DFT results

Q: What does r²SCAN give for orthorhombic Sc₃KO₅ (space group Pnma, No. 62)?
A: The calculated min. direct gap is 4.10 eV.

Task: estimate the HSE06 result for tetragonal Au₂ZnSiTe₄ (space group P4̄, No. 81).
Answer: calculated min. direct gap 2.49 eV, calculated band gap with SOC 2.32 eV and ρ 5.24 g/cm3

Task: estimate the r2SCAN+U result for triclinic Bi₅La₃O₁₂ (space group P1̄, No. 2).
Answer: calculated min. direct gap 2.01 eV

Q: What does HSE06 give for monoclinic Al₂O₃ (space group C2/c, No. 15)?
A: The calculated min. direct gap is 6.38 eV.
Experimentally, Al2O3 (α, R-3c) has a band gap of 8.8 eV (300 K).

Q: What does r²SCAN give for monoclinic ZrTe₂O₈ (space group P2₁, No. 4) (ISPIN = 1)?
A: The calculated min. direct gap is 1.97 eV.

Task: estimate the HSE06+D3 result for monoclinic Ge₃Se₅F₂ (space group P2₁, No. 4).
Answer: calculated min. direct gap 2.38 eV, calculated band gap with SOC 2.23 eV, ρ 4.52 g/cm3 and energy above the convex hull of competing phases 19 meV per atom

Q: What does HSE06 give for rhombohedral MgLaKTeO₆ (space group R3, No. 146)?
A: The calculated min. direct gap is 4.65 eV and the calculated band gap with SOC is 4.55 eV.

Q: What does HSE06 give for PbBi2O4 (space group P1)?
A: The calculated min. direct gap is 2.55 eV.

Task: estimate the HSE06 result for rhombohedral CdLa₃NaO₆ (space group R3̄c, No. 167).
Answer: calculated min. direct gap 5.26 eV

Q: What does HSE06 give for cubic ThSr₄C₉ (space group Im3̄m, No. 229)?
A: The calculated min. direct gap is 1.55 eV.

Task: estimate the HSE06 result for hexagonal GaBa₃N₃ (space group P6₃/m, No. 176).
Answer: calculated min. direct gap 1.29 eV

Q: What does HSE06 give for orthorhombic Ga₆Cd₅O₁₄ (space group Cmc2₁, No. 36)?
A: The calculated min. direct gap is 2.77 eV.

Q: What does HSE06 give for rhombohedral Sr₃GeN₃ (space group R3̄, No. 148)?
A: The calculated min. direct gap is 1.17 eV.

Task: estimate the HSE06 result for brown phase CuNd₂BaO₅ (remark: 4f levels left out).
Answer: calculated min. direct gap 3.85 eV

Q: What does HSE06 give for orthorhombic HfNBr (space group Pmmn, No. 59)?
A: The calculated min. direct gap is 3.23 eV.

Task: estimate the HSE06 result for CmZnPO (space group R-3m).
Answer: calculated min. direct gap 1.90 eV

Task: estimate the HSE06 result for ThZnAsN (space group P4/nmm).
Answer: calculated min. direct gap 0.99 eV and calculated band gap with SOC 0.82 eV

Q: What does HSE06 give for rhombohedral Pa₃TlO₈ (space group R3̄m, No. 166)?
A: The calculated min. direct gap is 3.51 eV.

Task: estimate the r2SCANh result for monoclinic Sn₂Al₂CuAs₅ (space group C2, No. 5).
Answer: calculated min. direct gap 1.04 eV, calculated band gap with SOC 0.99 eV, ρ 5.00 g/cm3 and energy above the convex hull of competing phases 13 meV per atom

Q: What does r2SCANh give for tetragonal HfBaN₂ (space group P4/nmm, No. 129)?
A: The calculated min. direct gap is 2.34 eV, the calculated band gap with SOC is 2.25 eV, the ρ is 7.99 g/cm3 and the energy above the convex hull of competing phases is -118 meV per atom.
In the lab, it shows a smallest direct gap of 2.18 eV (298 K, diffuse reflectance) and a band gap of 2.17 eV (polycrystal, optical absorption edge).

Task: estimate the HSE06 result for Cd2GaTaN4 (space group I-42m).
Answer: calculated min. direct gap 2.71 eV

Task: estimate the HSE06 result for GeSi5 (space group C2).
Answer: calculated min. direct gap 2.49 eV and calculated band gap with SOC 2.01 eV

Q: What does HSE06 give for BeGaAlO4 (space group Imma)?
A: The calculated min. direct gap is 6.80 eV.

Task: estimate the HSE06 result for MgZnGa2S5 (space group Pm).
Answer: calculated min. direct gap 1.95 eV, ρ 3.27 g/cm3 and energy above the convex hull of competing phases 39 meV per atom